Na2MgB4N4H20 (I41/a): calculated and measured properties

Volume. Measurements give 9.09 Å³/atom (298 K, diffraction). Calculations give 8.7 Å³/atom with r²SCAN.